First-principles data

Within LDA, Al3GaP4 (space group P-43m) is found to have a calculated band gap of 1.50 eV.
Experimentally, Si0.5Ge0.5 (alloy, amorphous) has an optical gap of 1.43 eV (film, hydrogenated a-Si,Ge:H, about 50 at.% Ge, magnetron sputtered, Tauc plot). Within HSE06, SiGe (space group Amm2) is found to have a calculated band gap of 1.05 eV.
Within HSE06, NaLi5P2 (space group P3m1) is found to have a calculated band gap of 1.56 eV.
Within HSE06, TiGe2O6 (space group C2) is found to have a calculated band gap of 5.79 eV.
Within PBEsol, the (001) surface of TiTa2N3 (space group I4/mmm) (13.0 Å film) is found to have a calculated band gap of 0.00 eV.
Within PBEsol, the (001) surface of rock-salt MgS (space group Fm-3m) (15.5 Å film) is found to have a calculated band gap of 2.76 eV.
As measured, MgGeN2 (Pna21) has a band gap of 4.28 eV (film, optical transmittance). The (11-20) surface of magnesium germanium nitride (MgGeN2) (space group P3m1) (film 9.6 angstroms in thickness) was studied in vdW-DF-C09, where its calculated band gap equals 0.80 eV.
Within PBEsol, Hg2Mg3S2Te3 (space group Cm) is found to have a calculated band gap of 0.00 eV.
Experiment gives bulk Bi2Se2Te (alloy, R-3m) a band gap of 0.25 eV (ARPES at 10-80 K). Within rev-vdW-DF2, a sheet of skippenite (Bi2Se2Te) (space group R-3m) (3 layers) is found to have a calculated band gap of 0.54 eV.
Measurements on bulk Sn3N4 (γ, spinel, Fd-3m) find a band gap of 1.55 eV. The (0001) surface of β-tin nitride (space group P63/m) (film 5.2 angstroms in thickness) was studied in r²SCAN, where its calculated band gap equals 0.19 eV.
The (110) surface of TaNb3 (space group Fm-3m) (film 4.7 angstroms in thickness) was studied in r²SCAN, where its calculated band gap equals 0.00 eV.
As measured, bulk Ge2SeS (alloy, Pnma) has a band gap of 1.28 eV (optical absorption). A sheet of Ge2SeS (space group Pmc21) (1 layer) was studied in HSE06@PBE, where its calculated band gap equals 1.82 eV.
Measurements on bulk Mg2Ge (antifluorite, Fm-3m) find a band gap of 0.54 eV (298 K). The (311) surface of antifluorite magnesium germanide (film 9.6 angstroms in thickness) was studied in HSEsol, where its calculated band gap equals 0.00 eV.
InGaAl3P2As3 (space group Cm) was studied in HSE06@PBE, where its calculated band gap equals 2.07 eV.
Within PBEsol, a slab cut parallel to the (10-10) plane of Ti2Ga (~8 Å thick, outermost Ga replaced by Sn) is found to have a calculated band gap of 0.00 eV.
Measurements on CdBiO2Br (alloy, I4/mmm) find a band gap of 2.76 eV (nanostructure, diffuse reflectance). The (010) surface of CdBiO2Br (space group P21/m) (4.2 Å film) was studied in PBE, where its calculated band gap equals 3.07 eV.
Within HSE06, the (10-10) surface of Pb2SnSeTe2 (space group P-3m1) (film 15.7 angstroms in thickness) is found to have a calculated band gap of 0.88 eV.
Within PBEsol, LaCuGe (space group P63/mmc) is found to have a calculated band gap of 0.00 eV.
Within LDA, the (11-20) surface of TlBiSeTe (space group R3m) (film 8.7 angstroms in thickness) is found to have a calculated band gap of 0.74 eV.
Within HSE06+D3(BJ), a 2D sheet of Al6Te2SSe3 is found to have a calculated band gap of 2.69 eV.
When bulk Cu2O (Pn-3m) is measured, the band gap is 2.17 eV (300 K, direct). The (111) surface of cuprite cuprous oxide (film 7.4 angstroms in thickness) was studied in PBE, where its calculated band gap equals 0.54 eV.
The (10-10) surface of CdMn3Te4 (space group P-3m1) (film 7.3 angstroms in thickness) was studied in r²SCAN (remark: not the ground state), where its calculated band gap equals 0.00 eV.
SnGe3Te4 (space group Cm) was studied in revPBE, where its calculated band gap equals 0.47 eV.
Within HSE03, a 2D sheet of ZrSnS4 (space group P2/m) (thickness 1 layer) is found to have a calculated band gap of 0.88 eV.